| Formula | Space group | Case | Theory | Remark | Result | observed |
|---|---|---|---|---|---|---|
| orthorhombic ZnV3O8 | Iba2, #45 | - | r²SCAN+U | - | shear modulus μ 46 GPa; tensile modulus 122 GPa | - |
| orthorhombic SrFe2OS2 | Pmmn, #59 | - | r²SCAN | - | MFP below which phonons contribute 50% of κ_lat at 300 K (r²SCAN, BTE) 33.4 nm; four-phonon contribution to the total scattering rate of heat-carrying phonons at 300 K (BTE, r2SCAN) 8.1 % | - |
| SrMg2Zn4 | Immm | - | r²SCAN | - | plasma frequency anisotropy ωp,mid/ωp,max along the principal axes 0.93; integrated solar absorptance A_sol of an optically flat surface 24 %; visible light transmission (VLT) at 200 nm film thickness 0.00 %; plasmonic quality factor −ε1/ε2 at 555 nm 1.09; reflectance at 555 nm 73 %; polarization contrast in reflectance at 555 nm 9 points | - |
| orthorhombic La6ZnSi2 | Ama2, #40 | spin-orbit: if heavy | anisotropic Eliashberg theory in r²SCAN | - | anisotropic Eliashberg Tc (r2SCAN, with any spin-orbit correction) 8.0 K | - |
| orthorhombic Fe3B4 | Immm, #71 | - | r²SCAN | - | largest local moment 1.82 Bohr magnetons; saturation magnetisation μ_0M_s 0.00 T; Fermi-level spin polarization magnitude 0.00 %; energetic preference for ferromagnetism over the lowest-lying alternative ordering -12 meV per magnetic atom | - |
| trigonal BaZnO2 | P3_121, #152 | - | HSE06 | - | calculated bandgap energy 3.97 eV | - |
| ZnBeO2 | Pna21 | - | r²SCAN+rVV10 | - | net magnetic moment μ 0.00 μB/atom | - |
| monoclinic ZnAs2 | - | - | r²SCAN | - | calculated bandgap energy 0.52 eV | band gap = 1.05 eV (a direct gap, at an unstated temperature, from exciton absorption spectra) |
| LiMnSnO4 | Imma | - | r²SCAN+U | - | net magnetic moment μ 0.00 μB/atom | - |
| rhombohedral SrTaN2 | R-3m, #166 | - | r²SCAN | - | theoretical density 9.35 g cm⁻³; decomposition energy ΔEd (compound minus competing phases) 144 meV atom⁻¹; cohesive energy per atom 6.05 eV atom⁻¹; density of states at the Fermi energy 0.34 per eV per atom | - |
| hexagonal Ba3Ti3O6(BO3)2 | P-62m, #189 | carriers: electrons | HSE06 with spin-orbit coupling where it matters, over all directions | - | me* 1.17 m0 | - |
| tetragonal Al2SiTe | I-42d, #122 | - | HSE06+D3 | - | net magnetic moment μ 0.00 μB/atom | - |
| monoclinic Mg2Ge2As3P | C2, #5 | (310) surface | r²SCAN+rVV10 | - | γ_surf 0.88 J/m2 | - |
| pyrite-type PdN2 | - | - | Meep, on r²SCAN | - | polarization extinction ratio (PER) of the wire grid at 193 nm -8.7 dB; WGP transmittance at 193 nm 5 % | - |
| tetragonal MgHg2Cd2Te5 | I-4m2, #119 | - | Boltzmann equation in r²SCAN+rVV10 | - | wave-like tunneling fraction of the lattice thermal conductivity at 300 K from the Boltzmann transport equation with r2SCAN 13.60 %; κL,max/κL,min at 300 K (r2SCAN, BTE) 1.50; r2SCAN BTE phonon thermal conductivity κph in the direction of poorest heat conduction at 300 K 0.50 W/mK; average frequency-normalised phonon linewidth at 300 K (Boltzmann transport, r2SCAN) 5.80 %; average κ_lat (r2SCAN+vdW, 300 K) 0.662 W/mK | - |
| orthorhombic HoFe2Al | Pmma, #51 | - | r²SCAN | 4f moments left out; the magnetic order is undecided | net magnetic moment μ 1.05 μB/atom | - |
| ZnSc2S4 | Fd-3m | - | r²SCAN+rVV10 | - | κph,a (300 K, r2SCAN BTE) 9.62 W/mK; phonon thermal conductivity along b at 300 K from r²SCAN Boltzmann transport calculations 9.62 W/mK; phonon thermal conductivity along the c axis at 300 K from r2SCAN Boltzmann transport calculations 9.62 W/mK; MFP below which phonons contribute 50% of κ_lat at 300 K (r²SCAN, BTE) 142.3 nm; Tr(κL)/3 of the isotopically pure material at 300 K (BTE, r2SCAN functional) 9.72 W/mK; four-phonon contribution to the total scattering rate of heat-carrying phonons at 300 K (BTE, r2SCAN) 6.0 % | - |
| orthorhombic BaZn2(BO3)2 | P2_12_12_1, #19 | wavelength: 213, thickness: 1000, diameter: 30, bias: 2, gap: G0W0, bands: semilocal | a photodiode's simulation (drift-diffusion, with G0W0's gap and AMSET on r²SCAN's bands) | for evenly absorbed light, since the calculation absorbs none | photodetector bandwidth 0.058 GHz; photocurrent density at saturation 29.1 A/cm² | - |
| rhombohedral B6O | R-3m, #166 | wavelength: 248, thickness: 2000, diameter: 50, bias: 3, gap: G0W0, bands: semilocal | G₀W₀@r²SCAN, without spin-orbit coupling | - | calculated photodiode band gap 3.20 eV | - |
| La2Zn2O5 | Pnma | - | G₀W₀@r²SCAN, before the exciton | - | calculated G0W0 band gap without excitonic effects 3.83 eV | - |
| powellite (CaMoO4) | - | - | HSE06 | - | static dielectric constant 11.1 | static permittivity = 10.8 (ceramic, microwave frequency) |
| Mn2In2Ge | P-3m1 | - | r²SCAN | - | shear modulus μ 25 GPa; tensile modulus 67 GPa | - |
| monoclinic CdZn2Te3 | Cc, #9 | - | r²SCAN | - | κph,a (300 K, r2SCAN BTE) 6.24 W/mK; phonon thermal conductivity along b at 300 K from r²SCAN Boltzmann transport calculations 5.60 W/mK; phonon thermal conductivity along the c axis at 300 K from r2SCAN Boltzmann transport calculations 6.03 W/mK; MFP below which phonons contribute 50% of κ_lat at 300 K (r²SCAN, BTE) 171.8 nm; Tr(κL)/3 of the isotopically pure material at 300 K (BTE, r2SCAN functional) 6.08 W/mK; four-phonon contribution to the total scattering rate of heat-carrying phonons at 300 K (BTE, r2SCAN) 16.8 % | - |
| orthorhombic Th5Sc3 | Cmmm, #65 | - | r²SCAN | - | net magnetic moment μ 0.00 μB/atom | - |